Relaxed structures from a DFT study of Ce on Y's site in Y3Al5O12 (Ia-3d)

They can include metastable forms and reference structures, such as a clean host or a free molecule. Learned potentials proposed many of the starting structures, and made any amorphous part.

A periodic cell (Al20CeO48Y11, charge +1), relaxed in r2SCAN:
80
Lattice="6.0052 6.0052 -6.0052 6.0052 6.0052 6.0052 6.0052 -6.0052 -6.0052" pbc="T T T"
O 11.64 0.607 -10.207
Al 10.477 0 -9.01
Al 9.009 3.001 -9.007
O 13.236 2.391 -8.643
O 9.372 1.217 -8.398
Al 12.005 3.002 -7.507
O 8.406 3.375 -7.222
O 7.792 -0.372 -6.609
O 6.604 -4.22 -6.369
O 11.413 1.777 -6.383
O 12.615 4.215 -6.381
Al 9.008 -1.503 -6.007
Al 6.008 0.003 -6.009
Al 12 -0.001 -5.983
Y 9.001 1.501 -6.006
Al 9.017 4.5 -6.009
Y 15.005 4.502 -6.012
Al 12.014 6 -6.007
O 6.61 1.789 -5.635
O 10.225 -0.37 -5.407
O 7.786 5.635 -5.396
O 13.797 6.376 -5.407
O 8.411 -2.641 -4.791
O 14.412 2.628 -4.795
O 9.609 3.376 -4.783
Y 6.006 -2.967 -4.515
Al 5.999 3.001 -4.51
Y 12.02 2.999 -4.508
O 6.377 -0.607 -4.222
O 12.385 0.601 -4.221
O 11.648 5.392 -4.223
O 8.637 1.215 -3.609
O 15.378 4.787 -3.618
O 9.381 7.202 -3.613
O 4.795 2.399 -3.372
O 7.228 3.614 -3.374
O 13.229 8.407 -3.377
Al 9.02 -2.976 -3.006
Y 4.507 -0.002 -3.005
Al 7.506 0 -3.006
Y 10.51 0 -3.007
Al 9.021 2.976 -3.004
Ce 7.511 6.004 -3.005
Al 10.544 6.004 -3.005
Y 13.512 6.005 -3.005
O 4.796 -2.4 -2.64
O 10.796 2.401 -2.635
O 13.229 3.603 -2.635
O 8.638 -1.214 -2.403
O 2.636 1.215 -2.399
O 9.382 4.805 -2.397
O 6.376 0.606 -1.789
O 5.635 5.396 -1.808
O 11.647 6.616 -1.787
Y 6.006 2.963 -1.494
Al 12.014 3.001 -1.504
Y 12.019 9.009 -1.505
O 8.411 2.642 -1.219
O 3.616 3.379 -1.223
O 9.61 8.634 -1.227
O 4.215 -0.367 -0.606
O 10.224 0.37 -0.603
O 7.788 6.371 -0.615
O 11.401 4.221 -0.379
Al 12 -0.001 -0.03
Y 3.003 1.51 -0.039
Al 9.008 1.502 -0.004
Y 9.01 4.492 0.035
Al 9.017 7.509 -0.003
O 5.396 1.782 0.374
O 6.605 4.219 0.358
O 11.413 10.232 0.37
O 10.22 6.37 0.601
O 9.62 2.625 1.217
Al 6.008 3.003 1.498
O 8.64 4.788 2.393
O 4.791 3.604 2.629
Al 7.51 6.005 3
Al 9.008 9.008 2.995
O 6.378 5.402 4.213

A periodic cell (Al20CeO48Y11, charge -1, atomic moments summing to 1.5 μB), relaxed in r2SCAN with forces of up to 0.37 eV/Å left:
80
Lattice="6.0052 6.0052 -6.0052 6.0052 6.0052 6.0052 6.0052 -6.0052 -6.0052" pbc="T T T"
O 11.531 0.6 -10.268
Al 10.462 -0.001 -9.011
O 13.247 2.483 -8.602
O 9.35 1.223 -8.41
Al 12.001 3.029 -7.499
O 8.406 3.357 -7.234
O 7.804 -0.37 -6.614
O 6.592 -4.235 -6.411
O 11.398 1.801 -6.375
O 12.615 4.228 -6.362
Al 9.02 -1.497 -6.007
Al 6.011 -0.018 -6.002
Al 11.997 0.004 -5.987
Y 9.003 1.499 -6.01
Al 9.019 4.492 -6.034
Y 15.01 4.504 -6.007
O 6.61 1.775 -5.653
O 7.772 5.596 -5.491
O 10.217 -0.357 -5.383
O 13.809 6.373 -5.404
O 8.425 -2.602 -4.776
O 14.411 2.646 -4.782
O 9.624 3.37 -4.807
Y 6.036 -3.044 -4.505
Al 5.997 2.975 -4.517
Y 12.017 3.006 -4.503
O 6.386 -0.597 -4.218
O 12.367 0.618 -4.207
O 11.671 5.402 -4.229
O 8.654 1.202 -3.625
O 15.355 4.78 -3.607
O 9.494 7.262 -3.611
O 4.782 2.398 -3.379
O 7.241 3.525 -3.413
O 13.215 8.402 -3.375
Al 9.025 -2.984 -2.999
Y 4.504 -0.002 -3.008
Al 7.516 0 -3.006
Y 10.51 -0.001 -3.005
Al 3 2.995 -2.989
Al 9.024 2.984 -3.011
Ce 7.522 6.01 -3.006
Al 10.56 6.004 -3.005
Y 13.511 6.003 -3.005
O 4.781 -2.402 -2.632
O 10.803 2.377 -2.649
O 13.217 3.606 -2.637
O 8.654 -1.202 -2.385
O 2.627 1.211 -2.407
O 9.492 4.748 -2.399
O 6.386 0.596 -1.793
O 11.672 6.607 -1.782
O 5.528 5.404 -1.749
Y 6.035 3.041 -1.51
Al 12.001 3.002 -1.509
Y 12.017 9.004 -1.505
O 8.423 2.601 -1.235
O 3.587 3.364 -1.211
O 9.625 8.64 -1.204
O 4.228 -0.373 -0.607
O 10.217 0.355 -0.628
O 7.774 6.411 -0.519
O 11.428 4.211 -0.367
Al 6.01 0.015 -0.009
Al 11.996 -0.006 -0.025
Y 2.97 1.495 0.04
Al 9.019 1.496 -0.005
Y 8.982 4.508 -0.044
Al 9.02 7.516 0.022
O 5.421 1.793 0.359
O 6.592 4.231 0.397
O 11.398 10.208 0.366
O 10.234 6.377 0.6
O 9.59 2.638 1.205
Al 5.995 3.002 1.502
O 8.631 4.791 2.401
O 4.799 3.627 2.643
Al 9.004 3.008 2.983
Al 7.501 6.004 3
O 6.362 5.385 4.2

A periodic cell (Al20CeO48Y11, charge -3), relaxed in r2SCAN with forces of up to 0.21 eV/Å left:
80
Lattice="6.0052 6.0052 -6.0052 6.0052 6.0052 6.0052 6.0052 -6.0052 -6.0052" pbc="T T T"
O 11.555 0.6 -10.244
Al 10.463 0.001 -9.003
O 13.239 2.458 -8.615
O 9.366 1.229 -8.408
Al 12.002 3.012 -7.504
O 8.418 3.384 -7.225
O 7.792 -0.389 -6.596
O 6.598 -4.233 -6.39
O 11.405 1.781 -6.398
O 12.603 4.221 -6.387
Al 9.01 -1.504 -5.999
Al 6.006 -0.015 -6.001
Al 11.989 -0.004 -5.972
Y 9.004 1.498 -5.995
Al 9.017 4.501 -6.015
Y 15.019 4.491 -6.008
O 6.589 1.763 -5.619
O 7.783 5.616 -5.46
O 10.218 -0.389 -5.381
O 13.802 6.375 -5.405
O 8.415 -2.614 -4.775
O 14.426 2.617 -4.769
O 9.613 3.395 -4.783
Y 6.004 -3.015 -4.504
Al 5.997 2.971 -4.501
Y 12.009 2.993 -4.501
O 6.386 -0.599 -4.216
O 12.392 0.6 -4.203
O 11.646 5.409 -4.232
O 8.63 1.197 -3.609
O 15.374 4.775 -3.592
O 9.46 7.24 -3.613
O 4.779 2.4 -3.373
O 7.255 3.514 -3.417
O 13.222 8.407 -3.383
Y 4.501 0 -3.003
Al 7.509 -0.01 -2.999
Y 10.51 -0.013 -2.995
Al 2.998 2.998 -2.989
Al 9.032 2.962 -3
Al 10.548 5.998 -3.004
Y 13.506 6.003 -2.995
Ce 7.512 5.949 -2.94
O 4.776 -2.407 -2.621
O 10.801 2.374 -2.609
O 13.223 3.59 -2.611
O 8.624 -1.225 -2.393
O 2.623 1.213 -2.399
O 9.5 4.73 -2.389
O 6.388 0.575 -1.782
O 11.639 6.588 -1.772
O 5.514 5.401 -1.735
Y 6.06 3.043 -1.495
Al 12.007 2.996 -1.494
Y 12.006 9.004 -1.495
O 8.43 2.564 -1.23
O 3.58 3.379 -1.214
O 9.6 8.6 -1.213
O 4.232 -0.384 -0.599
O 10.235 0.369 -0.6
O 7.763 6.41 -0.514
O 11.435 4.215 -0.371
Al 6.016 0.001 -0.003
Y 3.01 1.501 0.012
Al 9.022 1.481 0.01
Y 8.959 4.492 -0.043
Al 9.016 7.501 0.029
O 5.429 1.779 0.377
O 6.583 4.229 0.43
O 11.415 10.218 0.406
O 10.232 6.373 0.604
O 9.586 2.616 1.222
Al 5.991 2.99 1.513
O 8.625 4.783 2.419
O 4.778 3.6 2.626
Al 3.011 3.009 3.009
Al 8.997 3.005 2.999
Al 7.506 6 3.011
O 6.391 5.4 4.225
Al 5.998 5.997 5.997

A periodic cell (Al20CeO48Y11, charge -3, atomic moments summing to 1.6 μB), relaxed in r2SCAN with forces of up to 0.19 eV/Å left:
80
Lattice="6.0052 6.0052 -6.0052 6.0052 6.0052 6.0052 6.0052 -6.0052 -6.0052" pbc="T T T"
O 11.504 0.581 -10.274
Al 10.462 -0.008 -9.002
O 13.257 2.489 -8.57
O 9.361 1.225 -8.418
Al 11.999 3.03 -7.494
O 8.423 3.364 -7.242
O 7.8 -0.39 -6.597
O 6.578 -4.256 -6.439
O 11.399 1.797 -6.388
O 12.6 4.235 -6.368
Al 9.029 -1.499 -6.002
Al 6.008 -0.036 -5.99
Al 11.994 0.009 -5.978
Y 9.002 1.494 -6.006
Al 9.021 4.488 -6.035
Y 15.008 4.495 -5.993
O 6.593 1.754 -5.628
O 7.76 5.561 -5.499
O 10.224 -0.368 -5.377
O 13.807 6.376 -5.401
O 8.434 -2.57 -4.753
O 14.426 2.63 -4.758
O 9.616 3.381 -4.8
Y 6.081 -3.101 -4.503
Al 5.993 2.96 -4.505
Y 12.012 2.998 -4.499
O 6.381 -0.603 -4.204
O 12.379 0.613 -4.198
O 11.657 5.414 -4.229
O 8.639 1.193 -3.618
O 15.363 4.767 -3.582
O 9.515 7.27 -3.587
O 4.784 2.394 -3.359
O 7.251 3.503 -3.429
O 13.218 8.402 -3.382
Y 4.503 -0.006 -2.995
Al 7.512 -0.009 -2.996
Y 10.509 -0.006 -3.001
Al 2.999 2.988 -2.968
Al 9.023 2.971 -3.012
Ce 7.511 6 -2.998
Al 10.555 5.997 -2.997
Y 13.511 6 -2.992
Al 9.025 9.024 -2.981
O 4.786 -2.408 -2.635
O 10.793 2.373 -2.634
O 13.216 3.593 -2.615
O 8.642 -1.208 -2.373
O 2.624 1.202 -2.404
O 9.514 4.726 -2.405
O 6.383 0.586 -1.787
O 11.655 6.58 -1.763
O 5.498 5.406 -1.726
Al 11.989 2.998 -1.505
Y 6.077 3.084 -1.49
Y 12.02 8.991 -1.495
O 8.433 2.554 -1.239
O 3.581 3.357 -1.197
O 9.617 8.617 -1.191
O 4.226 -0.375 -0.598
O 10.223 0.349 -0.617
O 7.761 6.434 -0.497
O 11.432 4.197 -0.353
Y 8.935 4.494 -0.079
Al 6.009 0.019 -0.001
Al 9.029 1.482 0.009
Al 9.02 7.507 0.042
Al 11.994 11.985 -0.018
Y 2.931 1.497 0.092
O 5.428 1.792 0.366
O 6.578 4.241 0.446
O 11.398 10.197 0.392
O 10.23 6.365 0.612
O 9.588 2.632 1.208
Al 5.984 2.992 1.517
O 8.63 4.787 2.415
O 4.79 3.617 2.647
Al 9.006 3.002 2.979
Al 7.5 5.997 3.009
O 6.372 5.376 4.208

A periodic cell (Al20CeO48Y11, atomic moments summing to 0.9 μB), relaxed in r2SCAN with forces of up to 0.11 eV/Å left:
80
Lattice="6.0052 6.0052 -6.0052 6.0052 6.0052 6.0052 6.0052 -6.0052 -6.0052" pbc="T T T"
O 11.579 0.617 -10.243
Al 10.475 -0.003 -9.007
O 13.237 2.45 -8.646
O 9.361 1.218 -8.403
Al 12.007 3.013 -7.51
O 8.4 3.366 -7.229
O 7.796 -0.373 -6.612
O 6.601 -4.219 -6.378
O 11.408 1.786 -6.386
O 12.617 4.218 -6.376
Al 9.011 -1.504 -6.011
Al 6.008 -0.005 -6.008
Al 11.998 -0.006 -5.99
Y 9.005 1.501 -6.006
Al 9.016 4.498 -6.026
Y 15.008 4.501 -6.011
O 6.612 1.78 -5.643
O 7.787 5.633 -5.459
O 10.217 -0.369 -5.394
O 13.802 6.374 -5.405
O 8.41 -2.632 -4.796
O 14.405 2.633 -4.79
O 9.609 3.377 -4.794
Y 6.005 -2.993 -4.509
Al 5.996 2.982 -4.51
Y 12.012 2.998 -4.51
O 6.378 -0.604 -4.221
O 12.373 0.606 -4.216
O 11.655 5.396 -4.227
O 8.643 1.209 -3.615
O 15.367 4.782 -3.613
O 9.445 7.245 -3.63
O 4.78 2.393 -3.376
O 7.224 3.548 -3.373
O 13.22 8.402 -3.377
Al 9.021 -2.985 -3.012
Y 4.504 -0.003 -3.005
Al 7.51 -0.002 -3.006
Y 10.508 -0.003 -3.007
Al 9.02 2.98 -3.001
Al 15.005 2.997 -3.004
Ce 7.51 5.988 -3.018
Al 10.542 6.005 -3.007
Y 13.511 6.003 -3.006
O 4.784 -2.4 -2.636
O 10.799 2.385 -2.639
O 13.22 3.604 -2.635
O 8.645 -1.211 -2.398
O 2.628 1.211 -2.404
O 9.439 4.768 -2.387
O 6.378 0.6 -1.792
O 5.565 5.377 -1.763
O 11.655 6.61 -1.785
Y 6.003 2.991 -1.499
Al 12.005 3.002 -1.504
Y 12.011 9.007 -1.504
O 8.412 2.629 -1.217
O 3.599 3.365 -1.221
O 9.611 8.63 -1.217
O 4.225 -0.373 -0.611
O 10.219 0.365 -0.616
O 7.783 6.369 -0.554
O 11.412 4.217 -0.368
Al 6.012 -0.001 -0.006
Al 11.997 0.001 -0.023
Y 3.005 1.503 -0.013
Al 9.012 1.499 -0.002
Y 9.006 4.499 0.008
Al 9.011 7.506 0.009
O 5.408 1.782 0.36
O 6.603 4.213 0.369
O 11.409 10.22 0.374
O 10.227 6.372 0.603
O 9.605 2.635 1.214
Al 6 2.997 1.497
O 8.634 4.789 2.398
O 4.796 3.617 2.631
Al 9.002 3.001 2.997
Al 7.501 6.003 2.999
O 6.368 5.394 4.209

A periodic cell (Al40CeO96Y23, charge +1), relaxed in r2SCAN with forces of up to 0.16 eV/Å left:
160
Lattice="0 0 -12.0104 0 12.0104 0 12.0104 0 0" pbc="T T T"
Al 3.005 4.508 -12.008
O 5.39 1.786 -11.638
O 6.611 4.218 -11.642
O 0.607 7.796 -11.636
O 11.416 10.234 -11.635
O 7.792 0.372 -11.405
O 4.218 5.637 -11.397
O 10.228 6.377 -11.403
O 1.78 11.643 -11.397
O 9.623 2.631 -10.793
O 2.405 3.365 -10.792
O 8.406 8.639 -10.795
O 3.598 9.383 -10.784
Y -0.001 3.04 -10.524
Al 6.009 3.002 -10.513
Y 6.015 9.002 -10.513
Al 12.004 9.007 -10.512
O 11.642 0.607 -10.204
O 0.371 5.398 -10.223
O 6.373 6.614 -10.22
O 5.641 11.402 -10.225
O 3.371 1.196 -9.613
O 8.641 4.79 -9.611
O 2.632 7.221 -9.608
O 9.373 10.793 -9.616
O 7.221 2.397 -9.379
O 4.79 3.599 -9.376
O 10.803 8.405 -9.372
O 1.224 9.621 -9.376
Al 4.538 0 -9.008
Y 7.507 -0.001 -9.008
Al 10.477 0 -9.008
Al 3.015 3.031 -9.009
Al 9.006 3.006 -9.009
Al 1.5 6.006 -9.008
Y 4.512 6.006 -9.007
Al 7.507 6.005 -9.008
Y 10.503 6.005 -9.008
Al 3.015 8.98 -9.006
Al 9.006 9.004 -9.006
Ce 1.497 12.008 -9.006
O 1.224 2.389 -8.64
O 10.803 3.605 -8.643
O 4.79 8.412 -8.639
O 7.222 9.613 -8.636
O 9.373 1.217 -8.4
O 2.632 4.79 -8.407
O 8.641 7.22 -8.403
O 3.371 10.815 -8.402
O 5.641 0.608 -7.791
O 6.373 5.397 -7.795
O 0.371 6.613 -7.793
O 11.641 11.403 -7.81
Y 6.015 3.008 -7.503
Al 12.004 3.004 -7.504
Y 0 8.972 -7.493
Al 6.009 9.008 -7.503
O 3.598 2.627 -7.231
O 8.406 3.371 -7.221
O 2.406 8.645 -7.223
O 9.623 9.379 -7.222
O 1.78 0.368 -6.619
O 10.228 5.633 -6.612
O 4.218 6.374 -6.618
O 7.792 11.638 -6.611
O 11.416 1.776 -6.38
O 0.607 4.214 -6.38
O 6.611 7.793 -6.374
O 5.39 10.224 -6.377
Al 3.01 1.504 -6.003
Y 8.999 1.504 -6
Y 3.005 4.506 -6.002
Al 9.01 4.503 -6.004
Al 0 6 -6
Al 6.005 6.003 -6.005
Al 3.005 7.502 -6.007
Y 9.007 7.502 -6.004
Y 3.003 10.495 -5.968
Al 9.005 10.505 -6.005
Al 6.008 12.009 -6.001
Al 11.999 12.009 -5.977
O 6.607 1.787 -5.637
O 5.394 4.215 -5.639
O 11.409 7.79 -5.63
O 0.598 10.225 -5.642
O 4.211 0.364 -5.403
O 7.793 5.635 -5.403
O 1.788 6.371 -5.406
O 10.223 11.642 -5.409
O 2.396 2.629 -4.794
O 9.619 3.369 -4.793
O 3.604 8.633 -4.788
O 8.402 9.376 -4.79
Al 6.003 3.003 -4.504
Y 12.008 3.005 -4.502
Y 6.006 9.006 -4.5
Al 12.008 9.01 -4.499
O 0.371 0.601 -4.218
O 11.643 5.396 -4.216
O 5.635 6.611 -4.219
O 6.372 11.406 -4.218
O 8.64 1.212 -3.611
O 3.37 4.791 -3.612
O 9.379 7.222 -3.609
O 2.632 10.795 -3.61
O 4.785 2.396 -3.374
O 7.22 3.605 -3.373
O 1.215 8.407 -3.369
O 10.795 9.621 -3.371
Al 1.502 0 -3.003
Y 4.51 0 -3.002
Al 7.506 0 -3.003
Y 10.501 0.001 -3.002
Al 3.003 3.008 -3.008
Al 9.008 3.003 -3.004
Y 1.501 6.004 -3.003
Al 4.504 6.005 -3.003
Y 7.507 6.005 -3.003
Al 10.509 6.005 -3.002
Al 3.003 9.002 -2.997
Al 9.008 9.007 -3.001
O 10.795 2.39 -2.634
O 1.215 3.602 -2.636
O 7.22 8.405 -2.633
O 4.786 9.614 -2.631
O 2.632 1.215 -2.395
O 9.378 4.788 -2.397
O 3.37 7.219 -2.394
O 8.64 10.798 -2.394
O 6.372 0.604 -1.787
O 5.635 5.399 -1.786
O 11.644 6.614 -1.789
O 0.371 11.41 -1.787
Y 6.006 3.004 -1.505
Al 12.008 3 -1.506
Al 6.003 9.006 -1.501
Y 12.008 9.005 -1.504
O 8.402 2.634 -1.215
O 3.604 3.378 -1.218
O 9.619 8.641 -1.213
O 2.396 9.382 -1.212
O 10.223 0.369 -0.595
O 1.788 5.639 -0.6
O 7.793 6.375 -0.603
O 4.21 11.646 -0.601
O 0.598 1.785 -0.362
O 11.409 4.22 -0.375
O 5.394 7.795 -0.366
O 6.607 10.223 -0.368
Al 6.008 0.001 -0.004
Al 11.999 0.001 -0.028
Y 3.004 1.516 -0.037
Al 9.004 1.505 0.001
Y 9.008 4.508 -0.001
Al 0 6.011 -0.005
Al 6.005 6.007 0
Y 3.005 7.504 -0.003
Al 9.01 7.506 -0.001
Al 3.009 10.506 -0.002
Y 8.999 10.506 -0.005

A periodic cell (Al40CeO96Y23, charge -1, atomic moments summing to 1.6 μB), relaxed in r2SCAN with forces of up to 0.13 eV/Å left:
160
Lattice="0 0 -12.0104 0 12.0104 0 12.0104 0 0" pbc="T T T"
Y 2.947 1.498 -11.959
Y 9.024 4.492 -12.002
Al 0.007 5.995 -12.009
O 0.604 7.785 -11.658
O 5.42 1.789 -11.637
O 6.612 4.219 -11.638
O 11.384 10.205 -11.648
O 1.753 11.59 -11.498
O 7.796 0.363 -11.41
O 4.232 5.643 -11.416
O 10.228 6.376 -11.406
O 9.591 2.63 -10.798
O 2.425 3.419 -10.775
O 8.399 8.63 -10.799
O 3.619 9.373 -10.805
Y 0.052 2.95 -10.508
Al 6.005 3.006 -10.504
Y 6.009 9.006 -10.512
Al 12.007 8.99 -10.52
O 11.513 0.601 -10.279
O 0.386 5.416 -10.223
O 6.388 6.608 -10.226
O 5.659 11.397 -10.225
O 3.491 1.262 -9.605
O 8.641 4.789 -9.613
O 2.657 7.208 -9.624
O 9.349 10.781 -9.614
O 7.217 2.401 -9.37
O 4.812 3.644 -9.364
O 10.789 8.404 -9.382
O 1.232 9.533 -9.394
Y 7.506 0 -9.009
Ce 1.502 0.055 -9.042
Al 3.028 3.033 -8.999
Al 9.01 3.003 -9.013
Al 1.516 6.007 -9.006
Y 4.519 6.008 -9.007
Al 7.516 6.004 -9.008
Y 10.526 5.989 -9.017
Al 3.019 8.992 -9.01
Al 9.005 8.999 -9.006
Al 4.545 12.004 -9
Al 10.465 12.004 -9.01
O 1.246 2.492 -8.586
O 10.788 3.602 -8.631
O 4.803 8.377 -8.642
O 7.216 9.604 -8.639
O 9.354 1.218 -8.396
O 2.661 4.815 -8.376
O 8.646 7.215 -8.401
O 3.466 10.755 -8.386
O 5.663 0.604 -7.779
O 6.387 5.408 -7.786
O 0.379 6.604 -7.792
O 11.557 11.397 -7.767
Y 6.012 3.005 -7.501
Al 12.003 3.031 -7.49
Y 0.012 9.02 -7.518
Al 6.003 9.005 -7.506
O 3.627 2.639 -7.203
O 8.4 3.378 -7.218
O 2.405 8.63 -7.222
O 9.6 9.371 -7.219
O 10.225 5.638 -6.61
O 4.228 6.381 -6.597
O 7.799 11.642 -6.603
O 1.775 0.39 -6.534
O 11.394 1.798 -6.372
O 0.601 4.234 -6.351
O 6.611 7.793 -6.373
O 5.418 10.22 -6.367
Al 11.995 0.006 -5.992
Al 3.011 1.513 -5.982
Y 9.005 1.506 -6.004
Y 3.007 4.511 -6.001
Al 9.008 4.509 -6.006
Al 0.003 6.015 -6.004
Al 6.011 6.009 -6.002
Al 3.01 7.511 -6.001
Y 9.012 7.509 -6.009
Y 2.995 10.518 -6.022
Al 9.012 10.509 -6.005
Al 6.01 12.008 -5.996
O 6.615 1.791 -5.627
O 5.407 4.222 -5.63
O 11.407 7.794 -5.643
O 0.595 10.228 -5.633
O 4.226 0.374 -5.4
O 7.795 5.639 -5.397
O 1.792 6.383 -5.395
O 10.213 11.646 -5.379
O 2.4 2.651 -4.78
O 9.605 3.378 -4.789
O 3.609 8.645 -4.791
O 8.404 9.377 -4.792
Al 6.004 3.005 -4.498
Y 12.007 3.005 -4.499
Y 6.002 9.012 -4.506
Al 12.005 9.007 -4.51
O 0.348 0.617 -4.207
O 11.64 5.41 -4.215
O 5.639 6.61 -4.215
O 6.368 11.404 -4.212
O 8.626 1.219 -3.606
O 3.372 4.793 -3.603
O 9.376 7.218 -3.609
O 2.624 10.794 -3.6
O 4.786 2.4 -3.373
O 7.216 3.611 -3.368
O 1.211 8.399 -3.382
O 10.786 9.602 -3.379
Y 4.488 0.009 -2.985
Al 7.497 0.001 -3.001
Y 10.495 0 -3.005
Al 2.997 3.002 -2.991
Al 8.999 3.005 -3.001
Y 1.502 6.005 -3.002
Al 4.506 6.003 -3.002
Y 7.507 6.001 -2.999
Al 10.508 6.006 -3
Al 3.001 9.008 -3.012
Al 9.003 9.005 -3.007
Al 1.487 12.009 -3.004
O 10.781 2.409 -2.642
O 1.207 3.618 -2.636
O 7.22 8.399 -2.636
O 4.789 9.613 -2.634
O 2.617 1.216 -2.413
O 9.376 4.792 -2.399
O 3.373 7.218 -2.407
O 8.626 10.789 -2.406
O 6.372 0.606 -1.785
O 5.638 5.401 -1.788
O 11.643 6.607 -1.789
O 0.341 11.38 -1.813
Y 5.99 2.994 -1.49
Al 11.997 3.01 -1.509
Al 6.007 9.008 -1.506
Y 12.007 9.004 -1.508
O 8.402 2.631 -1.217
O 3.603 3.375 -1.217
O 9.606 8.633 -1.221
O 2.401 9.354 -1.23
O 10.2 0.357 -0.646
O 1.796 5.638 -0.614
O 7.798 6.37 -0.609
O 4.223 11.633 -0.597
O 0.577 1.769 -0.419
O 11.41 4.221 -0.373
O 5.409 7.791 -0.374
O 6.614 10.221 -0.375
Al 6.002 0.004 0.001
Al 9.008 1.497 -0.004
Al 3.016 4.511 -0.005
Al 6.015 6.002 -0.002
Y 3.006 7.501 -0.002
Al 9.01 7.501 -0.002
Al 3.007 10.493 -0.025
Y 9.002 10.505 -0.004
Al 11.984 12.002 -0.029

A periodic cell (Al40CeO96Y23, atomic moments summing to 0.9 μB), relaxed in r2SCAN with forces of up to 0.12 eV/Å left:
160
Lattice="0 0 -12.0104 0 12.0104 0 12.0104 0 0" pbc="T T T"
Y 3.003 7.507 -12.008
O 5.408 1.793 -11.65
O 6.612 4.221 -11.645
O 0.603 7.789 -11.646
O 11.409 10.223 -11.635
O 1.781 11.649 -11.472
O 7.798 0.373 -11.408
O 4.22 5.638 -11.41
O 10.222 6.377 -11.405
O 9.606 2.643 -10.801
O 2.405 3.375 -10.8
O 8.399 8.638 -10.794
O 3.604 9.386 -10.794
Al 6.004 3.007 -10.514
Y 12.005 3.015 -10.517
Y 6.008 9.009 -10.509
Al 12.005 8.995 -10.511
O 11.569 0.622 -10.255
O 0.37 5.402 -10.223
O 6.375 6.61 -10.225
O 5.654 11.404 -10.229
O 3.442 1.237 -9.634
O 8.636 4.793 -9.613
O 2.642 7.212 -9.616
O 9.359 10.789 -9.614
O 7.216 2.401 -9.381
O 4.798 3.623 -9.377
O 10.789 8.402 -9.375
O 1.222 9.557 -9.372
Ce 1.488 0.006 -8.999
Y 7.506 0 -9.008
Al 10.475 0.001 -9.012
Al 3.018 3.021 -9.015
Al 9.001 3.007 -9.012
Al 1.504 6.005 -9.008
Y 4.509 6.005 -9.007
Al 7.504 6.005 -9.008
Y 10.507 6.005 -9.008
Al 3.018 8.988 -9
Al 9.002 9.004 -9.004
Al 4.537 12.009 -9.006
O 1.222 2.453 -8.643
O 10.789 3.609 -8.641
O 4.798 8.386 -8.638
O 7.217 9.61 -8.635
O 9.36 1.222 -8.404
O 2.642 4.797 -8.399
O 8.636 7.218 -8.402
O 3.443 10.77 -8.379
O 5.654 0.605 -7.786
O 6.375 5.4 -7.791
O 0.37 6.608 -7.793
O 11.573 11.393 -7.769
Y 6.009 3.001 -7.507
Al 12.004 3.017 -7.505
Al 6.005 9.003 -7.502
Y 12.005 8.994 -7.501
O 3.605 2.624 -7.221
O 8.399 3.372 -7.222
O 2.405 8.634 -7.214
O 9.608 9.369 -7.216
O 10.223 5.633 -6.611
O 4.22 6.372 -6.605
O 7.799 11.637 -6.608
O 1.784 0.362 -6.543
O 11.409 1.787 -6.381
O 0.604 4.221 -6.37
O 6.613 7.789 -6.371
O 5.409 10.217 -6.365
Al 3.012 1.502 -5.987
Y 9.005 1.501 -6.007
Y 3.003 4.503 -6.007
Al 9.007 4.502 -6.007
Al -0.001 6.003 -6.003
Al 6.006 6.003 -6.004
Al 3.006 7.502 -5.999
Y 9.006 7.503 -6.004
Y 3.009 10.503 -5.993
Al 9.01 10.505 -6
Al 6.014 12.006 -6.001
Al 11.997 12.005 -5.983
O 6.617 1.786 -5.635
O 5.4 4.214 -5.638
O 11.405 7.787 -5.633
O 0.595 10.217 -5.634
O 4.228 0.367 -5.397
O 7.793 5.633 -5.399
O 1.787 6.372 -5.399
O 10.216 11.642 -5.384
O 2.4 2.639 -4.785
O 9.614 3.37 -4.794
O 3.609 8.634 -4.785
O 8.402 9.373 -4.787
Y 0 3.001 -4.504
Al 6.008 3.001 -4.506
Y 6.007 9.006 -4.501
Al 12.007 9.002 -4.5
O 0.36 0.611 -4.208
O 11.64 5.399 -4.216
O 5.637 6.609 -4.217
O 6.379 11.405 -4.215
O 8.638 1.218 -3.607
O 3.373 4.792 -3.609
O 9.376 7.22 -3.608
O 2.633 10.795 -3.605
O 4.791 2.398 -3.374
O 7.221 3.609 -3.375
O 1.215 8.4 -3.371
O 10.793 9.608 -3.37
Al 1.499 0 -3.003
Y 4.507 0.001 -3.002
Al 7.51 0 -3.003
Y 10.504 0.001 -3.003
Al 3.004 3.005 -3.004
Al 9.007 3.004 -3.005
Y 1.501 6.004 -3.003
Al 4.505 6.005 -3.002
Y 7.506 6.004 -3.003
Al 10.508 6.006 -3.003
Al 3.004 9.005 -3.001
Al 9.008 9.006 -3.001
O 10.793 2.404 -2.636
O 1.215 3.61 -2.635
O 7.221 8.401 -2.631
O 4.791 9.613 -2.631
O 2.633 1.215 -2.4
O 9.376 4.791 -2.399
O 3.372 7.218 -2.397
O 8.638 10.793 -2.398
O 6.378 0.606 -1.79
O 5.637 5.401 -1.788
O 11.641 6.611 -1.789
O 0.359 11.4 -1.799
Y 6.006 3.004 -1.504
Al 12.007 3.01 -1.507
Y 0 9.009 -1.502
Al 6.008 9.009 -1.5
O 8.401 2.638 -1.219
O 3.608 3.376 -1.221
O 9.614 8.64 -1.212
O 2.4 9.371 -1.22
O 10.214 0.369 -0.624
O 1.787 5.638 -0.607
O 7.792 6.377 -0.607
O 4.227 11.643 -0.607
O 0.596 1.795 -0.374
O 11.404 4.224 -0.373
O 5.399 7.796 -0.367
O 6.616 10.224 -0.37
Al 6.013 0.004 -0.004
Al 11.996 0.006 -0.024
Y 3.008 1.506 -0.011
Al 9.009 1.506 -0.006
Al 3.005 4.508 -0.005
Y 9.006 4.507 -0.002
Al 6.005 6.007 -0.001
Al 12.009 6.008 -0.003
Al 9.005 7.508 0.001
Al 3.009 10.509 -0.016
Y 9.005 10.509 0
